DFT results

ordered In0.5Al0.5Sb (space group No. 115) by r2SCAN+rVV10 => volume 32 Å³ per atom
Zn2SnSiN4 (space group Pc) by DFT-r2SCAN => magnetic moment 0.0 μ_B/atom
ilmenite magnesium metastannate, temperature: 300, mass of: Mg, mass: 65.4 by Boltzmann equation in r2SCAN, with Mg's mass set to 65.4 => Tr(κph)/3 at T = 300 K from the phonon Boltzmann equation at the r2SCAN level, with one atomic species assigned a different mass 12.47 W/m-K, lattice thermal conductivity along the most conductive direction at 300 K (BTE, r2SCAN, atomic mass of one element changed) 12.77 W/m-K, lattice thermal conductivity along the least conductive direction at 300 K (BTE, r2SCAN, one element's atomic mass modified) 11.88 W/m-K, κ_lat anisotropy ratio (max/min) at 300 K from the r2SCAN phonon BTE with mass substitution on a single element 1.08, r2SCAN BTE isotope-pure κph at T = 300 K, averaged over directions, with one element assigned a different mass 12.76 W/m-K, mean phonon Γ/ω at 300 K (r2SCAN BTE, atomic mass of one species altered) 1.51 %
MgNiO2 (space group No. 123), (110)-oriented surface by r2SCAN+U => surface energy 1.1 J m-2
NaBeAs (space group No. 194) by r2SCAN+rVV10 => formation energy per atom -0.5 eV atom⁻¹
ZrMoAl (space group No. 38), (100)-oriented surface by DFT-r2SCAN => surface energy 2.0 J m-2
MnP-type platinum silicide by DFT-r2SCAN => volume 15 Å³ per atom [expt.: volume = 14.95 Å³/atom (diffraction)]
TbAu2Si2 (space group I4/mmm), (112) surface by DFT-r2SCAN => workfunction 4.5 eV
Ti3GeC (space group Cmcm) by phonons alone in r2SCAN, at 300 K => electronic mean free path ℓ at T = 300 K from r²SCAN, with any spin–orbit coupling correction included 4.5 nm, ρph(300 K) 29.48 uOhm cm
potassium molybdate (space group No. 12) by DFT-r2SCAN => formation energy per atom -2.3 eV atom⁻¹ [expt.: formation enthalpy = -1498.7 kJ/mol (298 K)]
HgCrTeO6 (space group No. 149), temperature: 300 by Boltzmann equation in the hybrid HSE06 => mean ratio of phonon linewidth to phonon frequency at 300 K from the Boltzmann equation with HSE06 force constants 1.63 %, proportion of lattice thermal conductivity due to interband phonon tunnelling at 300 K (Boltzmann transport, HSE06) 3.12 %
Hf3NbC4 (space group No. 221) by DFT-r2SCAN => incompressibility 263 GPa
La8Ge5Te (space group No. 82) by DFT-r2SCAN => formation energy per atom -1.1 eV atom⁻¹
Ba7Pt5 (space group No. 12) by DFT-r2SCAN => modulus of elasticity in shear 13 GPa, Young's modulus 33 GPa
Ti3GaO (space group No. 63) by DFT-r2SCAN => formation energy per atom -1.5 eV atom⁻¹
SbAs3Te6 (space group P21/m), (10-1) surface by r2SCAN+D4 => surface energy 0.2 J m-2
ZrAl4C4 (space group No. 164) by r2SCAN, Reuss's bound at 300 K => BR (300 K, r2SCAN) 178.4 GPa
LiLa3Se4 (space group Pm-3m) by DFT-PBEsol => volume 27 Å³ per atom
Cd3Te2S (space group No. 156) by derived from AMSET without the carriers' screening of phonons (r2SCAN's bands fitted to HSE06's, with spin-orbit coupling), and from the phonons' Boltzmann equation (r2SCAN+rVV10) => maximum p-type thermoelectric figure of merit at 600 K (κL scaled from 300 K) 0.2
PbTa3S6 (space group No. 193) by r2SCAN, from the Fermi surface => average plasma frequency ωp 2.28 eV
K2TiO3 (space group Cmcm) by r2SCAN+U => four-phonon contribution to the total scattering rate of heat-carrying phonons at 300 K (BTE, r2SCAN+U) 26.1 %
Sc3Ir2In3 (space group P-62m) by DFT-r2SCAN => volumetric mass density 9.09 g/cm^3, E_compound − E_competing phases 12 meV/atom, atomization energy per atom 4.95 eV atom⁻¹, electronic density of states at the Fermi level N(EF) 0.59 per eV per atom
InVO4 (space group Cmcm) by DFT-r2SCAN => αV/3 at 300 K (r2SCAN, full QHA) 4.8 10⁻⁶/K, percentage of the positive CTE contribution offset by negative-Grüneisen modes at 300 K (r2SCAN) 9 %
CuInSiSe4 (space group I-4) by HSE06 with spin-orbit coupling where it matters, averaged at 300 K, over all directions => direction-averaged hole mass from HSE06 0.72 m_0
YCo2Ga3 (space group No. 63), wavelength: 633, thickness: 10 by DFT-r2SCAN => CIE 1976 colour parameter b* 4, C*ab 4, solar absorptance αs (flat surface) 46 %, visible light transmission (VLT) at 10 nm film thickness 32 %, spectral bandwidth of optical hyperbolicity 0.00 eV, 633 nm reflectivity contrast between light polarizations 18 points
In6Se7 (space group No. 11) by Boltzmann equation in r2SCAN+rVV10 => relative coherence contribution to the lattice thermal conductivity at 300 K (BTE, r2SCAN) 42.27 %, r2SCAN Boltzmann-equation mean phonon linewidth relative to frequency at 300 K 5.65 %
InB3O6 (space group C2) by DFT-r2SCAN => modulus of elasticity in shear 22 GPa, Young's modulus 61 GPa
Bi2Ge2Se5 (space group P-3m1) by r2SCAN+rVV10 => modulus of elasticity in shear 26 GPa, Young's modulus 65 GPa
Bi2InTe4 (space group No. 166) by r2SCAN+rVV10 => volumetric mass density 7.43 g/cm^3, E_compound − E_competing phases 35 meV/atom, atomization energy per atom 2.82 eV atom⁻¹, electronic density of states at the Fermi level N(EF) 0.51 per eV per atom
TiWB (space group No. 63) by Eliashberg theory (on r2SCAN's linear response, with PBEsol's spin-orbit correction) => Sommerfeld coefficient γ (r2SCAN, SOC-corrected where applicable) 4.29 mJ/(mol K²), anisotropic Migdal–Eliashberg critical temperature Tc (r²SCAN, SOC-corrected where applicable) 0.0 K, λ 0.30, r2SCAN superconducting transition temperature from isotropic Eliashberg theory including any spin-orbit correction 0.0 K, electron–phonon coupling constant times mean square phonon energy (r2SCAN, including any spin–orbit correction) 369 meV², electron-phonon-coupling-weighted log-average phonon energy 25.9 meV
Ag2HgSiTe3Se (space group No. 8) by DFT-HSE06 => calculated direct gap Eg^dir 0.93 eV
CaZrAs2 (space group No. 141) by DFT-r2SCAN => magnetic moment 0.0 μ_B/atom